- rock-salt cesium fluoride in Fm-3m, No. 225, at p = 1 GPa: DFT (r2SCAN) volume 26 Å3/atom [experiment: CsF (Fm-3m) at ambient pressure: volume 27.11 Å³/atom (diffraction)]